| crystal | symmetry | case | experiment | functional | remark | result |
|---|---|---|---|---|---|---|
| GeSn7 | P-43m | +0.8% uniaxial strain along [110] | - | GFN1-xTB (tight binding) | - | cell volume per atom 32.7 Å3/atom |
| B$_2$S$_2$Te | I4$_1$md | -3.6% uniaxial strain along [110], other dimensions held | - | PET-MAD-S 1.6 (machine-learned potential) | - | energy difference ΔE with respect to the unstrained lattice 10.89 meV atom⁻¹; stress along the uniaxial loading direction (positive for tension) -6.006 GPa |
| In$_2$Ga$_3$AlP$_6$ | Cm | at 6 GPa | - | PET-OMAD-S (machine-learned potential) | - | cell volume per atom 18.6 Å3/atom |
| WMoS$_2$Se$_2$ | P-6m2 | -3% biaxial strain in the (0001) plane | - | PET-OMAD-S+D3(BJ) (machine-learned potential) | without LO-TO splitting | highest Γ-point phonon frequency 473 cm-1 |
| Mg$_3$Zn$_2$O$_5$ | R-3m | - | - | MACE-MPA-0+D3(BJ) (machine-learned potential) | without LO-TO splitting | highest Γ-point phonon frequency 583 cm-1 |
| CdSnN$_2$ | R3m | - | - | DFT-PBE | - | E$_f$ 0.40 eV per atom |
| Na$_4$LiF$_5$ | R-3m | - | - | SevenNet-l3i5 (machine-learned potential) | - | C44 29.98 GPa; isotropic Poisson ratio (VRH) 0.268; polycrystalline longitudinal sound velocity 5.517 km s⁻¹; v$_t$ (polycrystal) 3.107 km s⁻¹; Debye temperature (elastic) 448.9 K |
| MgSnO$_3$ | R32 | - | - | SevenNet-0 (machine-learned potential) | - | E$_f$ -2.11 eV per atom |
| matlockite-type BaFCl | - | - | volume = 23.25 Å³/atom (diffraction) | PET-MAD-S 1.6 (machine-learned potential) | - | cell volume per atom 23.5 Å3/atom |
| Y$_4$As$_2$O$_3$ | P-6m2 | - | - | DFT-r2SCAN | - | density 5.356 g/cc; ⟨d$_{NN}$⟩ 2.448 Å; lattice parameter a 7.227 Å; unit-cell parameter c 3.794 Å; avg. NN distance at the O site (4 neighbors) 2.409 Å |
| Ga$_3$Al$_3$NP$_5$ | Pmm2 | - | - | GFN1-xTB (tight binding) | - | frequency of the lowest Γ-point optical mode (negative values denote imaginary frequencies) 62.87 cm-1 |
| Ba4TlCdSn2 | R-3m | on the lattice of Ba4HgCdSn2 | - | DFT (LDA) | - | computed band gap 0.00 eV |
| Hf$_3$VS$_8$ | P-3m1 | +1% biaxial strain in the (0001) plane | - | rVV10 | - | maximum atom-resolved spin moment 1.153 μ_B; energy difference ΔE with respect to the unstrained lattice 1.973 meV atom⁻¹; average in-plane normal stress (+ tensile, − compressive) 1.419 GPa |
| Sn$_2$BiTaO$_6$ | Pmm2 | - | - | PBE0 | - | computed band gap 3.11 eV |
| Ta$_2$Si$_3$C$_5$ | P3m1 | +1.5% uniaxial strain along [0001] | - | MACE-MPA-0 (machine-learned potential) | - | energy difference ΔE with respect to the unstrained lattice 2.428 meV atom⁻¹; stress along the uniaxial loading direction (positive for tension) 4.394 GPa |
| WS$_2$ | P6$_3$/mmc | -2.4% biaxial strain in the (0001) plane | unstrained WS2 (P63/mmc): smallest direct gap = 1.97 eV (spectroscopic ellipsometry) | rSCAN | - | computed smallest direct gap 2.328 eV |
| rock-salt LiCl | Fm-3m | +2% biaxial strain in the (001) plane | unstrained LiCl (Fm-3m): volume = 17.00 Å³/atom (diffraction) | DFT-r2SCAN | - | cell volume per atom 17.1 Å3/atom |
| rock-salt YBi | Fm-3m | - | - | CHGNet 0.3.0 (machine-learned potential) | - | cell volume per atom 32.0 Å3/atom |
| TiTaRu$_2$ | P4/mmm | -1% biaxial strain in the (110) plane | - | DFT-PBEsol | - | cell volume per atom 14.7 Å3/atom |
| PbGe$_7$ | P3m1 | - | - | SevenNet-0 (machine-learned potential) | - | bulk modulus K 39 GPa |
| PtNi$_4$Zn$_5$ | C2/m | +1.5% uniaxial strain along [100] | - | DFT-PBE | - | cell volume per atom 12.8 Å3/atom |
| β-Sn$_3$N$_4$ | P6$_3$/m | - | Sn3N4 (γ, spinel, Fd-3m): bulk modulus = 149 GPa (equation of state) | PET-OMat-S (machine-learned potential) | - | bulk modulus K 110 GPa |
| Ga$_4$Te$_2$SeS | P3m1 | - | - | GW (G₀W₀@PBE) | - | computed smallest direct gap 0.544 eV |
| ZrW2MoN4 | P3m1 | - | - | LAK | - | density of electronic states g(E) within roughly 0.2 eV on either side of the Fermi level 0.349 states/eV per atom |
| LaYAl$_2$O$_6$ | P4/mmm | +1.6% uniaxial strain along [001], other dimensions held | - | DFT-r2SCAN | - | computed band gap 3.51 eV |
| Ba$_2$STe | R-3m | -0.75% biaxial strain in the (0001) plane | - | PBEsol+D3 | - | computed smallest direct gap 1.636 eV |
| PbCl2 | P42/mnm | - | - | DFT (LDA) | - | m$_e$* 0.59 m_0 |
| Sb$_2$SeTe$_2$ | - | free-standing 2D crystal, +2.4% biaxial strain in its plane | - | DFT-PBE | - | computed band gap 0.43 eV |
| SrPd$_2$As$_2$ | I4/mmm | on the lattice of SrFe2As2 | - | DFT-PBE | - | (ρλ)_c 6.965 10⁻¹⁶ Ω m² |
| W$_2$Mo$_2$Ge$_3$Si$_5$ | Amm2 | - | - | RPBE | doubtful: it includes the strain energy of another functional's geometry | E$_f$ -0.20 eV per atom |
| GeSn$_5$N$_8$ | I-4 | - | - | PET-OMat-S (machine-learned potential) | - | Voigt–Reuss–Hill shear modulus 44.86 GPa; modulus of elasticity (Hill average) 115.4 GPa; C11 115.9 GPa; C12 84.68 GPa; C13 72.14 GPa; C33 120.1 GPa |
| GeSiAs2O | Cc | - | - | r2SCAN+D3(BJ) | - | m$_e$* 0.35 m_0 |